1. NbWAl10 (P312, No. 149): PET-OMat-S (machine-learned potential) (remark: without LO-TO splitting) maximum zone-center phonon frequency (no LO-TO splitting) 372 cm^-1
2. tin monosulfide (SnS) (Pnma, No. 62), under uniaxial strain of -1% in the [001] direction: DFT (PBEsol) ΔE vs. the undeformed cell 0.240 meV/atom, axial stress under uniaxial loading (tensile positive) -0.297 GPa
3. niobium diantimonide (NbSb2) (C2/m, No. 12), +1.6% biaxial strain parallel to (010): DFT (PBEsol) (remark: doubtful) density of electronic states g(E) within roughly 0.2 eV on either side of the Fermi level 0.179 states/eV per atom
4. Co2InSb (C2/m), -1.5% biaxial strain in the (100) plane: PET-OMAD-S (machine-learned potential) ΔE vs. the undeformed cell 5.328 meV/atom, mean in-plane stress (negative in compression) -3.642 GPa
5. SnGeO4 (Cmmm): GW (G0W0 from PBE) calculated energy band gap 2.7 eV
6. L10 CoPt (P4/mmm, No. 123): EAM (force field) (remark: without LO-TO splitting) maximum zone-center phonon frequency (no LO-TO splitting) 245 cm^-1
7. ordered W0.5Mo0.5SeTe (P-6m2, No. 187): PBE+D3(BJ) formation energy from the elements -0.3 eV atom⁻¹
8. InAl5N6 (P3m1), -1.6% biaxial strain in the (0001) plane: DFT-LDA ΔE vs. the undeformed cell 8.215 meV/atom, mean in-plane stress (negative in compression) -7.145 GPa
9. ZrTi3NbN5 (I4mm), -1.2% biaxial strain in the (001) plane: rev-vdW-DF2 density of electronic states g(E) within roughly 0.2 eV on either side of the Fermi level 0.367 states/eV per atom, mean in-plane stress (negative in compression) -8.605 GPa
10. AgCu2Al (R-3m), at 16 GPa: DFT (PBEsol) density of electronic states g(E) within roughly 0.2 eV on either side of the Fermi level 0.259 states/eV per atom
11. Mn2As3O10 (P21/m, No. 11): r2SCAN meta-GGA magnetic moment per atom 0.6 μ_B/atom
12. TiIr2NiSi4 (Pm), +3.38% shear strain between [100] and [010]: revTPSS calculated energy band gap 0.0 eV
13. KTO (KTaO3) (Amm2, No. 38): DFT (PBE) (remark: doubtful) mean nearest-neighbor separation 2.148 Å
14. Ca3P2 (P-3m1), +2% uniaxial strain along [11-20]: DFT-LDA effective mass of electrons 0.51 m₀
15. Co2Ag (P4/mmm, No. 123): MACE-MPA-0 (machine-learned potential) lowest optical phonon frequency at Γ (imaginary shown as negative) -122.6 cm^-1
16. ordered KCl0.75Br0.25 (Pmmm, No. 47), -2.4% biaxial strain parallel to (010): HSE06@PBE calculated min. direct gap 6.030 eV
17. K4Pd3AuPb4 (C222, No. 21): SevenNet-0 (machine-learned potential) isotropic shear modulus μ (Hill approximation) 10.69 GPa, Hill-averaged Young's modulus 28.53 GPa
18. lead metastannate (PbSnO3) (P4mm, No. 99): r2SCAN+rVV10 volume 14 Å³/atom; vs experiment: PbSnO3 (Fd-3m): volume = 15.39 Å³/atom (diffraction)
19. ferric titanate (Fe2TiO5) (Cmc21, No. 36), +3% [100] uniaxial strain, lateral dimensions fixed: DFT (PBE) calculated min. direct gap 0.710 eV; vs experiment: unstrained Fe2TiO5 (alloy, Cmcm): smallest direct gap = 2.16 eV (diffuse reflectance)
20. NaBaZrBiO6 (F-43m, No. 216), +1% biaxial strain parallel to (001): PET-OMat-S (machine-learned potential) volume 15 Å³/atom
21. NiW2 (Fm-3m, No. 225): r2SCAN meta-GGA (remark: doubtful) mean carrier speed at the Fermi energy 3.742 10⁵ m/s
22. CsLu2CAs (P4mm): PET-OMat-S (machine-learned potential) formation energy from the elements -0.4 eV atom⁻¹
23. rocksalt strontium telluride: MS2 volume 37 Å³/atom
24. CoMn (C2/m, No. 12): DFT (PBE) average distance from the Mn site to its 8 nearest neighbors 2.457 Å
25. K4PtPdF12 (R-3m, No. 166): PET-MAD-S 1.6 (machine-learned potential) elastic stiffness c44 12.11 GPa
26. 2H-SnS2 (P-3m1), -0.8% biaxial strain in the (0001) plane: PET-OMat-S+D3(BJ) (machine-learned potential) ΔE vs. the undeformed cell 1.508 meV/atom, mean in-plane stress (negative in compression) -1.374 GPa
27. B1 lanthanum monosulfide: DFT (PBEsol) volume 24 Å³/atom; vs experiment: volume = 24.24 Å³/atom (diffraction)
28. rocksalt lithium chloride (Fm-3m, No. 225), +2% biaxial strain parallel to (001): DFT (PBE) effective mass of electrons 0.46 m₀
29. HfW3S4O4 (Cmmm, No. 65): DFT (PBE) volume 15 Å³/atom
30. GeZnO2 (R-3m): DFT (PBE) effective mass of electrons 0.17 m₀
31. Zr6NiTe2 (P-62m, No. 189): LAK density of electronic states g(E) within roughly 0.2 eV on either side of the Fermi level 0.495 states/eV per atom
32. AuCd (P63/mmc), on the lattice of AuSn: DFT (PBE) density of electronic states g(E) within roughly 0.2 eV on either side of the Fermi level 0.275 states/eV per atom, mean carrier speed at the Fermi energy 10.86 10⁵ m/s, polarization-averaged intraband plasma energy 6.608 eV, ħω_p,ab 6.721 eV, Drude plasma energy ħω_p along the c axis 6.375 eV, direction-averaged ρλ 13.79 10⁻¹⁶ Ω m²